First-principles data

Within vdW-DF-C09, TiSnS4 in P3m1, No. 156 (under uniaxial strain of -2.25% in the [11-20] direction) is found to have a calculated band gap Eg of 0.21 eV.
Sr2ScNbO6 in P4/mmm was studied in HSE06, where its calculated band gap Eg equals 2.05 eV.
Within r²SCAN, IrCoAgAl in F-43m is found to have a calculated band gap Eg of 0.00 eV.
Within GFN1-xTB (tight binding), CaTi2O5 in Pmmn, No. 59 (remark: doubtful: it relaxed to a cell whose proportions differ from the given one's by over 8%) is found to have a calculated band gap Eg of 2.00 eV.
HfZrO4 (hafnium zirconate) in P4/nbm, No. 125 was studied in HSE06, where its calculated band gap Eg equals 5.48 eV.
Within PBE, ScSr2VO6 in P4/mmm, No. 123 (under 2 GPa pressure) is found to have a calculated band gap Eg of 0.00 eV.
Within PBE, Ba3Ti2SnO9 in Cmmm, No. 65 is found to have a calculated band gap Eg of 2.26 eV.
Within HSE06, HgZn7S6Se2 in Cm, No. 8 is found to have a calculated band gap Eg of 2.27 eV.
Within LDA, Al2PAs in R3m, No. 160 (under 1.5 GPa pressure) is found to have a calculated band gap Eg of 1.20 eV.
In4As3P in P-43m, No. 215 was studied in HSE06, where its calculated band gap Eg equals 0.39 eV.
Within PBE, ScGaSi2O7 in C2, No. 5 (in the unit cell of ScInSi2O7) is found to have a calculated band gap Eg of 3.50 eV.
As measured, Ag (Fm-3m) at ambient pressure has a band gap of 0 eV (a metal, no gap). Within r²SCAN, Ag (metallic silver) (under 2.5 GPa pressure) is found to have a calculated band gap Eg of 0.00 eV.
Within PBE, a sheet of GeBrI is found to have a calculated band gap Eg of 2.32 eV.
Within GW (G₀W₀@PBE), PbAlS2F in P4/mmm, No. 123 is found to have a calculated band gap Eg of 0.60 eV.
Within revPBE, Cs2LiAlH6 in Fm-3m is found to have a calculated band gap Eg of 2.13 eV.
In the lab, TiO2 (P42/mnm) shows a band gap of 3.0 eV (rutile). Within HSEsol, rutile TiO2 in P42/mnm is found to have a calculated band gap Eg of 3.22 eV.
PbMgSeTe in P3m1, No. 156 was studied in GW (G₀W₀@PBE), where its calculated band gap Eg equals 1.39 eV.
CdSnSi2O7 in C2, No. 5 ((001) biaxial strain, ε = -0.75%) was studied in PBE, where its calculated band gap Eg equals 2.67 eV.
As measured, unstrained PbO2 (β, P42/mnm) has an optical gap of 1.7 eV. scrutinyite (plumbic oxide) ((100) biaxial strain, ε = -1%) was studied in PBE, where its calculated band gap Eg equals 0.00 eV.
As measured, Ga0.75Al0.25As (alloy, F-43m) has a band gap of 1.81 eV (film, 300 K, direct, reflectivity). Within TPSS, Ga3AlAs4 in P3m1, No. 156 is found to have a calculated band gap Eg of 0.73 eV.
Within PBEsol, TeSe3 in P4/mmm (+0.8% uniaxial strain along [001]) is found to have a calculated band gap Eg of 0.00 eV.
PdFe2Co in P3m1, No. 156 was studied in PBEsol, where its calculated band gap Eg equals 0.00 eV.
Hg4Te3Se in P-43m, No. 215 was studied in revTPSS, where its calculated band gap Eg equals 0.00 eV.
Within WC, Ba3Cd2Sb4 in C2/m (-1% uniaxial strain along [010]) is found to have a calculated band gap Eg of 0.00 eV.